Calculated properties

| formula | space group | case | theory | remark | result | lab value |
|---|---|---|---|---|---|---|
| orthorhombic KCuZrS$_3$ | Cmcm | - | GGA-PBE | doubtful | hole effective mass m$_h$* harmonically averaged over directions 0.554 mₑ | - |
| CaSrSn2O6 | P4/mmm | at 12 GPa | GGA-PBEsol | doubtful | hole effective mass m$_h$* harmonically averaged over directions 0.945 mₑ | - |
| rhombohedral Ba$_2$OTe | R$\bar{3}$m | - | GGA-PBE | - | hole effective mass m$_h$* harmonically averaged over directions 0.459 mₑ | - |
| Sr2HfTiO6 | P4/mmm | +3% uniaxial strain along [100] | mBJ | - | hole effective mass m$_h$* harmonically averaged over directions 1.520 mₑ | - |
| orthorhombic TiO$_2$ | Pnma | +1.5% shear strain between [100] and [010] | GGA-PBEsol | - | hole effective mass m$_h$* harmonically averaged over directions 2.978 mₑ; strain-induced change in total energy 0.274 meV/atom; τ$_{shear}$ 0.346 GPa | unstrained TiO2 (anatase, I41/amd): hole mass = 0.8 m_e (298 K) |
| monoclinic NiWO$_4$ | P2/c | +2.4% uniaxial strain along [100] | GGA-PBE | - | hole effective mass m$_h$* harmonically averaged over directions 2.545 mₑ; maximum site-projected spin moment 1.561 Bohr magnetons; strain-induced change in total energy 2.659 meV/atom; uniaxial stress (tension positive) 3.492 GPa | unstrained NiWO4 (P2/c): ordered moment = 2.25 μB (single crystal, for Ni, single-crystal neutron diffraction) |
| HfGeSi4N8 | R3m | -3% biaxial strain in the (10-10) plane, other dimensions held | optB88-vdW | - | hole effective mass m$_h$* harmonically averaged over directions 0.754 mₑ | - |
| orthorhombic ZrTiO$_4$ | Cmmm | -1% biaxial strain in the (001) plane | GGA-PBE | - | hole effective mass m$_h$* harmonically averaged over directions 1.959 mₑ; strain-induced change in total energy 2.733 meV/atom; mean in-plane normal stress in the tension-positive convention -3.419 GPa | - |
| trigonal GeTi$_3$O$_8$ | P312 | -4.5% uniaxial strain along [0001] | GFN1-xTB (tight binding) | - | hole effective mass m$_h$* harmonically averaged over directions 2.364 mₑ; strain-induced change in total energy 9.978 meV/atom; uniaxial stress (tension positive) -3.326 GPa | - |
| orthorhombic CdSn$_2$O$_5$ | Cmcm | - | revTPSS | doubtful | hole effective mass m$_h$* harmonically averaged over directions 1.270 mₑ | - |
| monoclinic GaCuSiO4 | #9 | (001) plane strained biaxially by +1%, remaining dimensions unchanged | r2SCAN+D4 | doubtful | hole effective mass m$_h$* harmonically averaged over directions 5.140 mₑ | - |
| Cu$_2$WS$_2$Se$_2$ | - | ultrathin sheet, +1.6% biaxial strain in its plane | GGA-PBE | - | hole effective mass m$_h$* harmonically averaged over directions 0.540 mₑ | - |
| ZrPtS4 | P2/m | - | GLLB-SC | - | hole effective mass m$_h$* harmonically averaged over directions 0.532 mₑ | - |
| Ga2SeS | - | sheet, -1% biaxial strain in its plane | r2SCAN meta-GGA | doubtful | hole effective mass m$_h$* harmonically averaged over directions 0.280 mₑ | - |
| HfTi3O8 | Immm | +1.5% uniaxial strain along [010], other dimensions held | GFN1-xTB (tight binding) | - | hole effective mass m$_h$* harmonically averaged over directions 0.808 mₑ; strain-induced change in total energy 1.825 meV/atom; uniaxial stress (tension positive) 3.944 GPa | - |
| tetragonal Sr$_2$AlTaO$_6$ | P4/mmm | +1.5% biaxial strain in the (001) plane, other dimensions held | GGA-PBE | doubtful | hole effective mass m$_h$* harmonically averaged over directions 1.441 mₑ | - |
| tetragonal SnGeC$_6$ | P$\bar{4}$2m | - | GGA-PBEsol | - | hole effective mass m$_h$* harmonically averaged over directions 0.413 mₑ; arithmetic mean of the Voigt and Reuss shear moduli 176.2 GPa; E$_{Hill}$ 420.2 GPa; c$_{11}$ 378.2 GPa; c$_{12}$ 143.2 GPa | - |
| rhombohedral ScInN$_2$ | R$\bar{3}$m | +3% uniaxial strain along [0001], other dimensions held | GGA-PBE | - | hole effective mass m$_h$* harmonically averaged over directions 0.434 mₑ; strain-induced change in total energy 11.36 meV/atom; uniaxial stress (tension positive) 9.762 GPa | - |
| trigonal YGaAl$_2$N$_4$ | P3m1 | - | PW91 | - | hole effective mass m$_h$* harmonically averaged over directions 0.883 mₑ | - |
| GeSb2S2Te2 | R3m | - | rVV10 | - | hole effective mass m$_h$* harmonically averaged over directions 0.514 mₑ | - |
| monoclinic Y$_2$MgZrO$_6$ | P2$_1$/c | - | GGA-PBEsol | doubtful | hole effective mass m$_h$* harmonically averaged over directions 1.248 mₑ | - |
| cubic Na$_4$MoWO$_8$ | F$\bar{4}$3m | -1.2% uniaxial strain along [110] | GGA-PBEsol | doubtful | hole effective mass m$_h$* harmonically averaged over directions 5.070 mₑ | - |
| GeBi4Te7 | P-3m1 | +1% biaxial strain in the (0001) plane | DFT-LDA | doubtful: the gap is so narrow that the bands may be inverted | hole effective mass m$_h$* harmonically averaged over directions 0.078 mₑ | - |
| monoclinic CdZnP$_2$S$_6$ | C2 | - | PBE+D3(BJ) | doubtful | hole effective mass m$_h$* harmonically averaged over directions 0.840 mₑ | - |